LDA predicts that the vanadium thallium fluoride VTl2F4 (space group I4/mmm) has a net magnetic moment μ of 0.41 μB/atom.
SCAN predicts that the strontium copper bromide SrCuBr4 (space group I4/mcm) has a net magnetic moment μ of 0.17 μB/atom.
GGA-PBEsol gives the titanium molybdenum vanadium nitride Ti2MoVN4 (space group P3m1) a net magnetic moment μ of 0.10 μB/atom.
HSE06 predicts that β-cobalt pyroarsenate (at a pressure of 15 GPa) has a net magnetic moment μ of 0.55 μB/atom.
LDA (VWN) gives intermetallic Ti3Mn2Fe (space group P4/mmm) (-3% equibiaxial strain in (001)) a net magnetic moment μ of 0.00 μB/atom.
WC predicts that CaMnF6 (space group R-3) (+1.5% biaxial strain in the (0001) plane, other dimensions held) has a net magnetic moment μ of 0.38 μB/atom.
r²SCAN predicts that intermetallic Cr5Pb (space group Cmmm) (remark: doubtful: it relaxed to a cell whose proportions differ from the given one's by over 8%) has a net magnetic moment μ of 0.57 μB/atom.
LDA gives Cu2MnGeS4 (space group I-4) a net magnetic moment μ of 0.00 μB/atom.
r²SCAN+rVV10 gives the iron lead germanide Fe3PbGe2 (space group P-6m2) a net magnetic moment μ of 1.23 μB/atom.
PBEsol+SOC gives the cobalt aluminum germanide Co3Al2Ge (space group Cmmm) a net magnetic moment μ of 0.22 μB/atom.
r²SCAN predicts that intermetallic FeCoNi2 (space group P4/mmm) (+1% equibiaxial strain in (001)) has a net magnetic moment μ of 1.50 μB/atom.
GGA-PBEsol predicts that the iron cobalt nickel boride Fe4CoNiB4 (space group C2/m) has a net magnetic moment μ of 0.73 μB/atom.
TPSS predicts that the silver manganese oxide AgMnO2 (space group C2/m) (+1% equibiaxial strain in (100)) (remark: not the ground state) has a net magnetic moment μ of 1.00 μB/atom.
r²SCAN predicts that Ni2AuAl (space group P4/mmm) (on the lattice of Ni2AuGa) has a net magnetic moment μ of 0.00 μB/atom.
r²SCAN gives intermetallic Co3IrPt8 (space group C2/m) a net magnetic moment μ of 0.78 μB/atom.
PBEsol+SOC predicts that CoMn3Ni4 (space group P4/mmm) (remark: not the ground state) has a net magnetic moment μ of 0.96 μB/atom.
HSE06 gives intermetallic YCo (space group Cmcm) (at the lattice parameters of YGe) a net magnetic moment μ of 0.57 μB/atom. As measured, YCo (amorphous) has a saturation moment per atom of 0.3 μB (film, 4.2 K).
optB88-vdW+U gives the chromium tin oxide CrSnO2 (space group P63/mmc) (+0.75% equibiaxial strain in (11-20)) a net magnetic moment μ of 0.75 μB/atom.
HSE06 gives PrNiSi2 (space group Amm2) a net magnetic moment μ of 0.53 μB/atom.
AM05 gives intermetallic CoIr3Pt8 (space group C2/m) a net magnetic moment μ of 0.28 μB/atom.
SCAN+rVV10 predicts that MnCr2Se4 (space group P-1) has a net magnetic moment μ of 0.00 μB/atom.
GGA-PBEsol predicts that Rb2MoF4Br2 (space group I4/mmm) has a net magnetic moment μ of 0.22 μB/atom.
HSE06 predicts that the iron sulfide Fe5S4 (space group I4/m) has a net magnetic moment μ of 2.00 μB/atom.
LAK predicts that Ti2FeIr2PdAl2 (space group P-4m2) (+1% equibiaxial strain in (001)) has a net magnetic moment μ of 0.10 μB/atom.
BLYP predicts that L10 CoPt (space group P4/mmm) (-1.2% uniaxial strain along [110]) has a net magnetic moment μ of 1.13 μB/atom. When unstrained CoPt (P4/mmm) is measured, the net moment is 1.2 μB/atom.
LDA predicts that Ba2HfFeO6 (space group Fm-3m) has a net magnetic moment μ of 0.35 μB/atom.
HSE06 predicts that the tantalum cobalt sulfide TaCo3S4 (space group P-43m) (remark: not the ground state) has a net magnetic moment μ of 0.75 μB/atom.
r²SCAN predicts that VPd2Ag (space group I4/mmm) (on the lattice of VPd2Cu) has a net magnetic moment μ of 0.00 μB/atom.
r²SCAN predicts that the sodium rhodium fluoride NaRhF6 (space group R-3) (-2.4% equibiaxial strain in (0001)) has a net magnetic moment μ of 0.25 μB/atom.
HSE12s gives Mn3CuN (space group P-4m2) a net magnetic moment μ of 0.00 μB/atom.
GGA-PBEsol gives CoPdAgIn (space group Pmmm) (+1.5% shear strain between [001] and [010]) (remark: doubtful: it relaxed to a cell whose proportions differ from the given one's by over 8%) a net magnetic moment μ of 0.26 μB/atom.
r²SCAN+rVV10 gives intermetallic Ca2IrNi (space group R3m) a net magnetic moment μ of 0.09 μB/atom.